compound & space group & experiment & method & remark & highest zone-center phonon frequency [cm-1] \\
\hline
barium indium gallium fluoride (BaInGaF$_{6}$) & P3m1 & - & r²SCAN & without LO-TO splitting & 522 \\
Zr3Ti2Ga3 & P63/mcm & - & r²SCAN & without LO-TO splitting & 264 \\
NbSrAsO$_{6}$ & P312 & - & r²SCAN & without LO-TO splitting & 747 \\
Zn$_{2}$TeSe & R3m & - & r²SCAN+rVV10 & without LO-TO splitting & 214 \\
Cr(SO4)F & P-1 & - & r²SCAN+U & without LO-TO splitting & 1196 \\
yttrium germanide (YGe) & Pnma & - & r²SCAN & without LO-TO splitting & 206 \\
indium gallium bromide (InGaBr$_{4}$) & P2/c & - & r²SCAN+rVV10 & without LO-TO splitting & 281 \\
CaNi4B & P6/mmm & - & r²SCAN & without LO-TO splitting & 641 \\
Fe$_{2}$Cs$_{2}$P$_{3}$O$_{8}$F$_{7}$ & Aea2 & - & r²SCAN+U & has imaginary modes; without LO-TO splitting & 1301 \\
spinel Y$_{2}$CaS$_{4}$ & - & - & r²SCAN+rVV10 & without LO-TO splitting & 329 \\
LaFe$_{4}$Al$_{8}$ intermetallic & I4/mmm & - & r²SCAN & without LO-TO splitting & 353 \\
Tutton salt Tl$_{2}$Mg(SeO$_{4}$)$_{2}$·6H$_{2}$O & - & - & r²SCAN & without LO-TO splitting & 3491 \\
Cs2Rb2ZnBi2 & R-3m & - & r²SCAN+rVV10 & without LO-TO splitting & 258 \\
CaGa4O7 & Pmn21 & - & r²SCAN & without LO-TO splitting & 788 \\
Sr$_{2}$Mg$_{12}$Sn$_{7}$ intermetallic & P$\bar{3}$ & - & r²SCAN & has imaginary modes; without LO-TO splitting & 269 \\
MoCrLaCaO$_{6}$ & Pc & - & r²SCAN+U & without LO-TO splitting & 758 \\
silver zinc manganese selenide (AgZnMn$_{4}$Se$_{8}$) & F$\bar{4}$3m & - & r²SCAN & without LO-TO splitting & 258 \\
RuC$_{4}$O$_{4}$F$_{6}$ & P$\bar{1}$ & - & r²SCAN+rVV10 & without LO-TO splitting & 1639 \\
pyrochlore cadmium osmate & - & highest zone-centre phonon = 774 cm⁻¹ (roughly, at 15 K, by Raman scattering, on a single crystal) & r²SCAN & without LO-TO splitting & 803 \\
barium copper titanium sulfide (BaCuTiS$_{3}$) & Cmcm & - & r²SCAN & without LO-TO splitting & 322 \\
WInO$_{4}$F & C2/m & - & r²SCAN & without LO-TO splitting & 1028 \\
TlErTe2 & R-3m & - & r²SCAN+rVV10 & without LO-TO splitting & 143 \\
alpha-PbO2-type GeO2 & Pbcn & GeO2 (rutile-type, P42/mnm): highest zone-centre phonon = 873 cm⁻¹ (300 K, micro-Raman spectroscopy) & r²SCAN & without LO-TO splitting & 821 \\
CuFe$_{2}$As$_{2}$O$_{10}$H$_{2}$ & P$\bar{1}$ & - & r²SCAN+U & without LO-TO splitting & 3582 \\
zinc iron tin oxide (ZnFeSn$_{2}$O$_{6}$) & P1 & - & r²SCAN+U & without LO-TO splitting & 634 \\
barium aluminum selenide (Ba$_{2}$AlSe$_{4}$) & P2$_{1}$/m & - & r²SCAN+rVV10 & has imaginary modes; without LO-TO splitting & 391 \\
vanadium monotelluride & P4/nmm & - & r²SCAN+rVV10 & without LO-TO splitting & 299 \\
cubic Laves phase Ni$_{2}$Zr & - & - & r²SCAN & has imaginary modes; without LO-TO splitting & 333 \\
inverse perovskite AlSc$_{3}$C & - & - & r²SCAN & without LO-TO splitting & 469 \\
TmH3 & P-3c1 & - & r²SCAN & has imaginary modes; without LO-TO splitting & 1445 \\
MgAs2Se4 & R-3m & - & r²SCAN+rVV10 & without LO-TO splitting & 286 \\
strontium holmium copper oxide (SrHo$_{2}$CuO$_{5}$) & Pnma & - & r²SCAN & has imaginary modes; without LO-TO splitting & 646 \\